fluornatrocoulsellite (Na3CaMg3AlF14): calculated and measured properties

### Volume
| source | value | notes |
|---|---|---|
| r2SCAN meta-GGA | 11.77 Å³/atom | calculated |
| measured | 11.84 Å³/atom | diffraction |